{"compound": "YMgCu", "space_group": "P-62m", "method": "r²SCAN", "G [GPa]": 22, "elastic modulus [GPa]": 59}
{"compound": "Sc3Os2Si3", "space_group": "Cmcm", "method": "r²SCAN", "density [g/cm³]": 7.37, "decomposition energy (negative if stable) [meV/atom]": 9, "atomization energy per atom [eV per atom]": 6.17, "D(EF) [per eV per atom]": 0.35}
{"compound": "ordered Na0.25Li0.75N", "space_group": "Cmmm", "system": "spin-unpolarized", "method": "r²SCAN", "volume [Å³ per atom]": 9.3}
{"compound": "LuAlF6", "space_group": "Fm-3m", "method": "r²SCAN", "density [g/cm³]": 4.29, "decomposition energy (negative if stable) [meV/atom]": 36, "atomization energy per atom [eV per atom]": 5.72}
{"compound": "SiO(SO4)", "space_group": "C2/c", "method": "GGA-PBE", "heat of formation [eV per atom]": -1.68}
{"compound": "GaAl2P3", "space_group": "P-4m2", "system": "temperature: 300, doping: 20", "method": "r²SCAN", "n-type Nv*K* at 300 K and a carrier density of 10²⁰ cm⁻³": 3.0, "ratio of the maximum n-type power factor along the best axis to the worst-axis power factor at the same carrier concentration and 300 K": 1.4, "p-type Nv*K* at 300 K and a carrier density of 10²⁰ cm⁻³": 3.8, "p-type PF_best/PF_worst at 300 K and the optimal doping for the best axis": 1.8}
{"compound": "NiRuAsO6", "space_group": "P312", "method": "r2SCAN+U", "volume [Å³ per atom]": 10.2}
{"compound": "ErTmAu2", "space_group": "Fm-3m", "method": "GGA-PBE", "density [g/cm³]": 13.44, "decomposition energy (negative if stable) [meV/atom]": 18, "D(EF) [per eV per atom]": 0.51}
{"compound": "La2CdZrO6", "space_group": "P2_1/c", "method": "r²SCAN", "volume [Å³ per atom]": 14.4}
{"compound": "Na2Li3Si2H13", "space_group": "P321", "method": "r²SCAN", "density [g/cm³]": 1.13, "decomposition energy (negative if stable) [meV/atom]": 63, "atomization energy per atom [eV per atom]": 2.47}
{"compound": "KLaTi2S6", "space_group": "C2/m", "method": "r²SCAN", "heat of formation [eV per atom]": -1.72}
{"compound": "LuSBr", "space_group": "Cmcm", "method": "r2SCANh", "calculated energy band gap [eV]": 4.01}
{"compound": "Sr2Fe2O5", "space_group": "Ima2", "method": "GGA-PBE", "density [g/cm³]": 4.92, "decomposition energy (negative if stable) [meV/atom]": -20, "atomization energy per atom [eV per atom]": 5.23}
{"compound": "ZrIrSb", "space_group": "F-43m", "method": "mBJ", "calculated TB-mBJ bandgap [eV]": 1.48, "observed": "optical gap = 1.9 eV (diffuse reflectance)"}
{"compound": "V7B6S6", "space_group": "R-3", "method": "GGA-PBE", "G [GPa]": 111, "elastic modulus [GPa]": 262}
{"compound": "In2SnCl6", "space_group": "Fm-3m", "method": "HSEsol", "volume [Å³ per atom]": 26.8}